Computed values

| Formula | Symmetry | Case | Theory | Result | experiment |
|---|---|---|---|---|---|
| vacancy-ordered double perovskite Cs2TeBr6 | Fm-3m | - | HSE06 | lattice parameter a 11.21 Å; density 4.114 g/cm3; ⟨dNN⟩ 2.984 Å; shortest Br nearest-neighbour distance 2.704 Å; largest Br–ligand distance in the first coordination shell 2.704 Å | a = 10.888 Å |
| Cu2MnSSe3Si | No. 8 | - | r²SCAN | lattice parameter a 7.860 Å; b 7.882 Å; c-axis length 6.623 Å; density 4.788 g/cm3; ⟨dNN⟩ 2.273 Å; β (conventional cell) 125.9 deg | - |
| Al3Co3Nb2 | No. 99 | - | r²SCAN | lattice parameter a 3.814 Å; c-axis length 7.494 Å; density 6.756 g/cm3; ⟨dNN⟩ 2.557 Å; shortest Co nearest-neighbour distance 2.460 Å; largest Co–ligand distance in the first coordination shell 2.749 Å | - |
| Ca3CdO4 | No. 47 | - | HSE06 | lattice parameter a 3.391 Å; b 4.787 Å; c-axis length 6.739 Å; density 4.503 g/cm3; ⟨dNN⟩ 2.383 Å | - |
| C4H6N4O3S2 | No. 2 | pressurized to 2 GPa | HSE06+D3 | lattice parameter a 5.106 Å; b 8.639 Å; c-axis length 8.968 Å; density 2.000 g/cm3; ⟨dNN⟩ 1.219 Å; shortest H nearest-neighbour distance 1.021 Å | C4H6N4O3S2 (P-1): a = 5.318, b = 9.065, c = 9.43 Å (single crystal, single-crystal X-ray diffraction, on the paper's own axes) |
| CaLaSe2 | No. 123 | - | r²SCAN | lattice parameter a 4.265 Å; c-axis length 6.043 Å; density 5.090 g/cm3; ⟨dNN⟩ 3.016 Å; shortest Ca nearest-neighbour distance 3.016 Å; largest Ca–ligand distance in the first coordination shell 3.021 Å | - |
| ordered Hf0.5Zr0.5 | No. 187 | +2% (0001) biaxial strain | r²SCAN | lattice parameter a 3.283 Å; c-axis length 5.032 Å; density 9.534 g/cm3; ⟨dNN⟩ 3.150 Å; shortest Zr nearest-neighbour distance 3.150 Å; largest Zr–ligand distance in the first coordination shell 3.283 Å | - |
| 3R graphite (C) | - | ε_[1-100] = +2.4%, uniaxial | rev-vdW-DF2 | lattice parameter a 2.508 Å; c-axis length 9.988 Å; density 2.231 g/cm3; ⟨dNN⟩ 1.430 Å; shortest C nearest-neighbour distance 1.430 Å; largest C–ligand distance in the first coordination shell 1.453 Å | unstrained C (graphite 3R, R-3m): a = 2.46, c = 10.03 Å; unstrained C (hexagonal (graphite), P63/mmc): density 2.25 g/cm³ |
| BeMg2SeTe2 | Imm2 | +2.4% biaxial strain in the (010) plane | HSE06 | lattice parameter a 4.266 Å; b 12.70 Å; c-axis length 6.200 Å; density 3.874 g/cm3; ⟨dNN⟩ 2.494 Å; shortest Te nearest-neighbour distance 2.443 Å | - |
| UIrGe2 | Immm | - | GGA-PBEsol | lattice parameter a 4.283 Å; b 8.668 Å; c-axis length 15.83 Å; density 13.01 g/cm3; ⟨dNN⟩ 2.581 Å | - |
| CuInTe2 | Pmn21 | -3% biaxial strain in the (001) plane | r²SCAN | lattice parameter a 4.293 Å; b 8.605 Å; c-axis length 6.433 Å; density 6.059 g/cm3; ⟨dNN⟩ 2.610 Å; shortest Cu nearest-neighbour distance 2.552 Å | unstrained CuInTe2 (I-42d): density 6.02 g/cm³ (298 K) |
| Ge4SSe2Te | No. 10 | pressurized to 4.5 GPa | r²SCAN | lattice parameter a 6.759 Å; b 3.925 Å; c-axis length 6.785 Å; density 5.956 g/cm3; ⟨dNN⟩ 2.737 Å; shortest S nearest-neighbour distance 2.723 Å | - |
| CoTa2 | No. 140 | ε_[001] = +0.8%, uniaxial | r²SCAN | lattice parameter a 6.071 Å; c-axis length 5.009 Å; density 15.14 g/cm3; ⟨dNN⟩ 2.567 Å; shortest Ta nearest-neighbour distance 2.598 Å; largest Ta–ligand distance in the first coordination shell 3.220 Å | unstrained CoTa2 (I4/mcm): a = 6.116, c = 4.969 Å (diffraction) |
| AsCl2F | No. 8 | pressurized to 2 GPa | rev-vdW-DF2 | lattice parameter a 5.774 Å; b 10.23 Å; c-axis length 3.965 Å; density 3.111 g/cm3; ⟨dNN⟩ 2.043 Å; shortest Cl nearest-neighbour distance 2.254 Å | - |
| Al2C2CrMo3 | No. 156 | - | r²SCAN | lattice parameter a 2.969 Å; c-axis length 13.28 Å; density 6.841 g/cm3; ⟨dNN⟩ 2.231 Å; shortest C nearest-neighbour distance 1.981 Å; largest C–ligand distance in the first coordination shell 2.117 Å | - |
| C18H14N2S4 | P21/c | - | r2SCAN+D3(BJ) | lattice parameter a 8.430 Å; b 12.85 Å; c-axis length 7.912 Å; density 1.538 g/cm3; ⟨dNN⟩ 1.250 Å; β (conventional cell) 103.1 deg | a = 8.506, b = 13.054, c = 7.966 Å (295 K, X-ray diffraction, on the paper's own axes) |